Ho2CuB8O16 (Pbam): calculated and measured properties

Volume. Calculations give 9.73 Å³/atom with r²SCAN+U and 9.73 Å³/atom with r2SCAN. Measurements give 9.81 Å³/atom (diffraction).